PET-OMat-S (machine-learned potential) predicts that monoclinic ordered W0.25Mo0.75 [P2/m] has a modulus of rigidity (Hill average) of 120.5 GPa, an isotropic Young's modulus in the Voigt–Reuss–Hill (VRH) scheme of 313.0 GPa, a Poisson's ratio (Voigt–Reuss–Hill average) of 0.299, a longitudinal sound velocity vl (polycrystalline) of 5.838 km s⁻¹, a transverse wave speed cT in a polycrystalline solid of 3.126 km s⁻¹ and a θD from the mean sound velocity of 413.5 K.
PET-OMat-S (machine-learned potential) gives rhombohedral MgCr4S6 [R-3] a modulus of rigidity (Hill average) of 48.97 GPa, an isotropic Young's modulus in the Voigt–Reuss–Hill (VRH) scheme of 114.3 GPa, an elastic modulus C11 of 117.6 GPa, an elastic modulus C12 of 25.73 GPa, an elastic modulus C13 of 25.62 GPa and an elastic modulus C33 of 126.0 GPa.
PET-OMat-S (machine-learned potential) gives monoclinic MgMnZnN3 [Cc] a modulus of rigidity (Hill average) of 53.42 GPa, an isotropic Young's modulus in the Voigt–Reuss–Hill (VRH) scheme of 141.7 GPa, a Poisson's ratio (Voigt–Reuss–Hill average) of 0.326, a longitudinal sound velocity vl (polycrystalline) of 6.867 km s⁻¹, a transverse wave speed cT in a polycrystalline solid of 3.487 km s⁻¹ and a θD from the mean sound velocity of 511.7 K.
MACE-MPA-0+D3(BJ) (machine-learned potential) predicts that rhombohedral ZnHfO3 [R3c] has a modulus of rigidity (Hill average) of 78.67 GPa, an isotropic Young's modulus in the Voigt–Reuss–Hill (VRH) scheme of 195.5 GPa, an elastic modulus C11 of 235.0 GPa, an elastic modulus C12 of 71.65 GPa, an elastic modulus C13 of 74.87 GPa and an elastic modulus C33 of 224.8 GPa.
DFT (LDA) gives SiSn [P-6m2] a modulus of rigidity (Hill average) of 42.54 GPa, an isotropic Young's modulus in the Voigt–Reuss–Hill (VRH) scheme of 105.0 GPa, an elastic modulus C11 of 131.5 GPa, an elastic modulus C12 of 38.96 GPa and an elastic modulus C13 of 25.15 GPa.
optB88-vdW predicts that TaP [I41md] has a modulus of rigidity (Hill average) of 116.5 GPa, an isotropic Young's modulus in the Voigt–Reuss–Hill (VRH) scheme of 292.9 GPa, a relative energy E_rel vs. the WC-type polymorph of -0.840 meV per atom, a Poisson's ratio (Voigt–Reuss–Hill average) of 0.257, a longitudinal sound velocity vl (polycrystalline) of 5.688 km s⁻¹ and a transverse wave speed cT in a polycrystalline solid of 3.253 km s⁻¹.
SevenNet-0 (machine-learned potential) predicts that TaNbCo4 [P-6m2] has a modulus of rigidity (Hill average) of 50.99 GPa, an isotropic Young's modulus in the Voigt–Reuss–Hill (VRH) scheme of 141.9 GPa, an elastic modulus C11 of 302.3 GPa, an elastic modulus C12 of 185.8 GPa, an elastic modulus C13 of 169.8 GPa and an elastic modulus C33 of 302.0 GPa.
SevenNet-l3i5 (machine-learned potential) gives orthorhombic MoWO5 [Amm2] a modulus of rigidity (Hill average) of 59.91 GPa, an isotropic Young's modulus in the Voigt–Reuss–Hill (VRH) scheme of 161.2 GPa, a Poisson's ratio (Voigt–Reuss–Hill average) of 0.345, a longitudinal sound velocity vl (polycrystalline) of 6.497 km s⁻¹, a transverse wave speed cT in a polycrystalline solid of 3.159 km s⁻¹ and a θD from the mean sound velocity of 436.2 K.
PBE+D3(BJ)-ATM gives tetragonal Ba2SnZrO6 [P4/mmm] a modulus of rigidity (Hill average) of 93.43 GPa, an isotropic Young's modulus in the Voigt–Reuss–Hill (VRH) scheme of 231.8 GPa, an elastic modulus C11 of 283.3 GPa, an elastic modulus C12 of 79.07 GPa and an elastic modulus C13 of 81.26 GPa.
MACE-MPA-0 (machine-learned potential) gives face-centered cubic iridium a modulus of rigidity (Hill average) of 227.7 GPa, an isotropic Young's modulus in the Voigt–Reuss–Hill (VRH) scheme of 584.0 GPa, an elastic modulus C11 of 706.2 GPa, an elastic modulus C12 of 317.5 GPa, an elastic modulus C44 of 253.2 GPa and a Poisson's ratio (Voigt–Reuss–Hill average) of 0.282. Experimentally, it has a shear modulus of 214 GPa, a Young's modulus of 520 GPa (fcc), a C11 of 600 GPa (fcc, single crystal, 298 K), a C12 of 242 GPa (fcc, 298 K), a C44 of 256 GPa (single crystal, 300 K) and a Poisson's ratio of 0.26 (fcc, 298 K, annealed).
SevenNet-0 (machine-learned potential) gives rhombohedral CsKH6GeO6 [R3] a modulus of rigidity (Hill average) of 6.11 GPa, an isotropic Young's modulus in the Voigt–Reuss–Hill (VRH) scheme of 16.90 GPa, an elastic modulus C11 of 34.89 GPa, an elastic modulus C12 of 18.15 GPa, an elastic modulus C13 of 21.95 GPa and an elastic modulus C33 of 25.60 GPa.
GFN1-xTB (tight binding) gives monoclinic GaB3P4 [Cm] a modulus of rigidity (Hill average) of 80.94 GPa, an isotropic Young's modulus in the Voigt–Reuss–Hill (VRH) scheme of 199.1 GPa, a Poisson's ratio (Voigt–Reuss–Hill average) of 0.230, an empirical Vickers hardness estimate of 12.22 GPa, a longitudinal sound velocity vl (polycrystalline) of 8.447 km s⁻¹ and a transverse wave speed cT in a polycrystalline solid of 5.003 km s⁻¹.
DFT-PBE gives cubic ordered Ga0.25Al0.75N [P-43m] a modulus of rigidity (Hill average) of 115.5 GPa, an isotropic Young's modulus in the Voigt–Reuss–Hill (VRH) scheme of 287.7 GPa, an elastic modulus C11 of 275.3 GPa, an elastic modulus C12 of 144.5 GPa and an elastic modulus C44 of 169.1 GPa.
EAM (force field) gives orthorhombic CoAgCu2 [Cmmm] a modulus of rigidity (Hill average) of 31.21 GPa, an isotropic Young's modulus in the Voigt–Reuss–Hill (VRH) scheme of 86.33 GPa, a Poisson's ratio (Voigt–Reuss–Hill average) of 0.383, a longitudinal sound velocity vl (polycrystalline) of 4.236 km s⁻¹, a transverse wave speed cT in a polycrystalline solid of 1.844 km s⁻¹ and a θD from the mean sound velocity of 261.8 K.
MACE-MPA-0 (machine-learned potential) gives monoclinic Ta2TiCN2 [Pm] a modulus of rigidity (Hill average) of 90.49 GPa and an isotropic Young's modulus in the Voigt–Reuss–Hill (VRH) scheme of 241.6 GPa.
PET-MAD-S 1.6 (machine-learned potential) gives MoSn3S8 [R-3m] a modulus of rigidity (Hill average) of 25.25 GPa, an isotropic Young's modulus in the Voigt–Reuss–Hill (VRH) scheme of 62.84 GPa, an elastic modulus C11 of 68.94 GPa, an elastic modulus C12 of 22.36 GPa, an elastic modulus C13 of 21.94 GPa and an elastic modulus C33 of 103.8 GPa.
SevenNet-0 (machine-learned potential) gives hexagonal Hf2Co12P7 [P-6] a modulus of rigidity (Hill average) of 58.37 GPa, an isotropic Young's modulus in the Voigt–Reuss–Hill (VRH) scheme of 160.9 GPa, an elastic modulus C11 of 295.1 GPa, an elastic modulus C12 of 184.7 GPa, an elastic modulus C13 of 186.1 GPa and an elastic modulus C33 of 276.0 GPa.
PET-OMat-S (machine-learned potential) gives tetragonal Y4MnFe3Si4 [P-4m2] a modulus of rigidity (Hill average) of 48.83 GPa, an isotropic Young's modulus in the Voigt–Reuss–Hill (VRH) scheme of 122.5 GPa, an elastic modulus C11 of 167.7 GPa, an elastic modulus C12 of 49.70 GPa, an elastic modulus C13 of 60.83 GPa and an elastic modulus C33 of 93.19 GPa.
PET-OMat-S (machine-learned potential) predicts that orthorhombic ordered Ni2In0.5Ga0.5Zn [Pmmm] has a modulus of rigidity (Hill average) of 36.08 GPa and an isotropic Young's modulus in the Voigt–Reuss–Hill (VRH) scheme of 99.57 GPa.
rigid-ion Morse (force field) predicts that monoclinic ordered Mg0.5Zn0.5SnO3 [Cm] has a modulus of rigidity (Hill average) of 36.57 GPa, an isotropic Young's modulus in the Voigt–Reuss–Hill (VRH) scheme of 96.76 GPa, a Poisson's ratio (Voigt–Reuss–Hill average) of 0.323, a longitudinal sound velocity vl (polycrystalline) of 4.887 km s⁻¹, a transverse wave speed cT in a polycrystalline solid of 2.499 km s⁻¹ and a θD from the mean sound velocity of 364.1 K.
MACE-MPA-0 (machine-learned potential) gives tetragonal BaSbPO2 [P4/mmm] a modulus of rigidity (Hill average) of 35.24 GPa, an isotropic Young's modulus in the Voigt–Reuss–Hill (VRH) scheme of 90.31 GPa, an elastic modulus C11 of 149.9 GPa, an elastic modulus C12 of 67.93 GPa, an elastic modulus C13 of 24.28 GPa and an elastic modulus C33 of 108.6 GPa.
PET-OMat-S (machine-learned potential) predicts that rhombohedral In5Sb3Bi2 [R3m] has a modulus of rigidity (Hill average) of 13.41 GPa, an isotropic Young's modulus in the Voigt–Reuss–Hill (VRH) scheme of 35.52 GPa, an elastic modulus C11 of 55.74 GPa, an elastic modulus C12 of 25.25 GPa, an elastic modulus C13 of 19.41 GPa and an elastic modulus C33 of 63.51 GPa.
MACE-MPA-0 (machine-learned potential) gives trigonal HgSiNBi [P3m1] a modulus of rigidity (Hill average) of 12.50 GPa, an isotropic Young's modulus in the Voigt–Reuss–Hill (VRH) scheme of 34.62 GPa, an elastic modulus C11 of 67.28 GPa, an elastic modulus C12 of 47.09 GPa, an elastic modulus C13 of 34.50 GPa and an elastic modulus C33 of 86.72 GPa.
DFT (LDA) gives tetragonal Ca3MgO4 [P4/mmm] a modulus of rigidity (Hill average) of 91.11 GPa, an isotropic Young's modulus in the Voigt–Reuss–Hill (VRH) scheme of 220.9 GPa, an elastic modulus C11 of 245.8 GPa, an elastic modulus C12 of 71.34 GPa and an elastic modulus C13 of 64.71 GPa.